DFT results

Crystal	Space group	Case	experiment	Method	Remark	Result
Fe2Rh4InGa	P4/mmm	-	-	SevenNet-l3i5 (machine-learned potential)	-	isotropic shear modulus μ (Hill approximation) 44.22 GPa; isotropic Young's modulus in the Voigt–Reuss–Hill (VRH) scheme 122.4 GPa; C11 238.0 GPa; C12 117.8 GPa; C13 163.9 GPa; C33 210.4 GPa
SrSnS$_{3}$	Cmcm	-	-	DFT (r2SCAN)	-	direction-averaged hole mass m$_{h}$ (harmonic mean) 0.612 mₑ; isotropic shear modulus μ (Hill approximation) 34.14 GPa; isotropic Young's modulus in the Voigt–Reuss–Hill (VRH) scheme 86.83 GPa; Poisson's ratio from the Hill-averaged bulk and shear moduli 0.272; longitudinal acoustic velocity (polycrystalline average) 5.006 km s⁻¹
SiC	P-4m2	+1% biaxial strain in the (001) plane, other dimensions held	unstrained SiC (4H, P63mc): band gap 3.23 eV (300 K)	DFT (PBEsol)	-	theoretical electronic band gap 0.00 eV
CuAl2-type FeGe$_{2}$	-	-	-	PBEsol+DMFT	-	largest paramagnetic-state d-shell local moment at long times 0.915 Bohr magnetons; largest instantaneous d-electron local moment 1.892 Bohr magnetons; mass enhancement factor 2.570
V5RuGe2	P-4m2	-2.4% uniaxial strain along [100]	-	DFT (r2SCAN)	-	volume 13.0 A^3/atom
Zn$_{4}$SnTe$_{4}$Se	Cm	-	-	GLLB-SC	-	average electron effective mass 0.73 mₑ
Ga3B4N4P3	R3m	at 1.5 GPa	-	rev-vdW-DF2	-	volume 11.2 A^3/atom
W$_{3}$Ag$_{2}$Ni	P4/mmm	-	-	DFT (PBEsol)	without LO-TO splitting	highest phonon wavenumber at q = 0 (without LO–TO splitting) 207 cm-1
SnSi8C	R3m	-2.4% uniaxial strain along [11-20], other dimensions held	-	GFN1-xTB (tight binding)	-	DOS near E$_{F}$ (about ±0.2 eV) 0.156 states/eV per atom
Sr$_{2}$CdZnO$_{2}$Se$_{2}$	P3m1	-	-	DFT (PBEsol)	-	volume 21.3 A^3/atom
Cd3Hg2SSe4	R3m	-	-	PET-MAD-S 1.6 (machine-learned potential)	-	enthalpy of formation -0.57 eV per atom
Hf2SnV2S10	P-3m1	-	-	rVV10	without LO-TO splitting	highest phonon wavenumber at q = 0 (without LO–TO splitting) 361 cm-1
HfScIr$_{2}$	P4$_{2}$/mmc	-	-	MACE-MPA-0 (machine-learned potential)	-	maximum zone-centre phonon frequency ω$_{max}$ of the modelled cell 269.7 cm-1; E − E(Fm$\bar{3}$m ordering) -0.097 meV per atom
ScSiO	R$\bar{3}$m	keeping the YSiO lattice	-	DFT (r2SCAN)	doubtful: the gap is so narrow that the bands may be inverted	average electron effective mass 0.85 mₑ
Mg2CdZnTe4	Pmm2	-	-	PET-OMat-S+D3(BJ) (machine-learned potential)	-	volume 32.2 A^3/atom
Ta$_{3}$W$_{2}$Mo$_{4}$	P$\bar{3}$m1	-	-	DFT (r2SCAN)	doubtful	DOS near E$_{F}$ (about ±0.2 eV) 0.447 states/eV per atom
Co3Pt5	Cmmm	no spin	-	DFT (r2SCAN)	doubtful: the reference from which the result counts may be unsound	total energy with respect to the ferromagnetically initialised solution 812.2 meV per Co atom
MnCo2Pb	Fm-3m	+0.75% uniaxial strain along [001]	-	PBEsol+SOC	-	net magnetization 1.27 μ_B/atom
PdTa$_{2}$Ge$_{2}$	C2/m	-	-	DFT (r2SCAN)	-	average nearest-neighbor distance at the 4-coordinate Pd site 2.453 angstrom
MoVS$_{3}$Se	Pm	keeping the HfVS$_{3}$Se lattice	-	PBEsol+DMFT	-	largest paramagnetic-state d-shell local moment at long times 0.466 Bohr magnetons; largest instantaneous d-electron local moment 1.835 Bohr magnetons; mass enhancement factor 1.284
Ba$_{3}$SrNi$_{2}$Sb$_{2}$O$_{12}$	P$\bar{4}$m2	keeping the Ba$_{3}$SrNi$_{2}$Bi$_{2}$O$_{12}$ lattice	-	PBEsol+DMFT	-	largest paramagnetic-state d-shell local moment at long times 0.860 Bohr magnetons; largest instantaneous d-electron local moment 1.476 Bohr magnetons; mass enhancement factor 2.903
rock-salt CdO	-	biaxially strained by +2% in the (110) plane	-	DFT (PBEsol)	-	DOS near E$_{F}$ (about ±0.2 eV) 0.210 states/eV per atom; avg. Fermi velocity v$_{F}$ 2.239 10⁵ m/s; E(ε) − E(0) 6.122 meV per atom; average in-plane stress (σ$_{xx}$ + σ$_{yy}$)/2 (tensile > 0) 3.870 GPa
Mn5PdCo6	Cmmm	-	-	DFT (r2SCAN)	doubtful: the average over energy may be far from the value at the Fermi level itself, and can even change the other way	DOS near E$_{F}$ (about ±0.4 eV) 0.951 states/eV per atom
gamma-TeO2	P212121	-1% uniaxial strain along [001]	unstrained TeO2 (P212121): volume 15.23 Å³/atom (diffraction)	hybrid DFT (HSE06)	-	volume 16.2 A^3/atom
Sr$_{2}$SnH$_{8}$	C2/m	biaxially strained by +2% in the (001) plane	-	DFT (PBEsol)	-	volume 14.6 A^3/atom
CaPt2ZnGe	P4/nmm	-	-	r2SCAN+D3(BJ)	-	volume 18.1 A^3/atom
Li$_{2}$LaSbTe$_{3}$S	Pm	-	-	hybrid DFT (HSE06)	-	enthalpy of formation -1.12 eV per atom
Ta$_{4}$IrZn$_{3}$	Pmmm	-	-	PET-MAD-S 1.6 (machine-learned potential)	-	enthalpy of formation -0.19 eV per atom
Cr$_{2}$ZrTi$_{2}$CP$_{4}$	Imm2	-	-	MS-PBEl	-	DOS near E$_{F}$ (about ±0.2 eV) 0.470 states/eV per atom; DOS spin polarization near E$_{F}$ 24.64 %; largest local spin magnetic moment μ$_{spin}$ 2.931 Bohr magnetons
Te$_{2}$Se	P6$_{3}$mc	uniaxial strain ε = -1.5% along [0001]	-	r2SCAN+rVV10	-	direction-averaged hole mass m$_{h}$ (harmonic mean) 0.265 mₑ; E(ε) − E(0) 0.628 meV per atom; uniaxial stress (tension positive) -0.416 GPa
GaAlN$_{2}$	Cm	biaxially strained by -2.4% in the (001) plane	-	DFT (PBEsol)	-	direction-averaged hole mass m$_{h}$ (harmonic mean) 0.612 mₑ; E(ε) − E(0) 15.51 meV per atom; average in-plane stress (σ$_{xx}$ + σ$_{yy}$)/2 (tensile > 0) -9.639 GPa
Rb$_{2}$InBiCl$_{6}$	Fm$\bar{3}$m	-	-	DFT (PBEsol)	-	volume 34.4 A^3/atom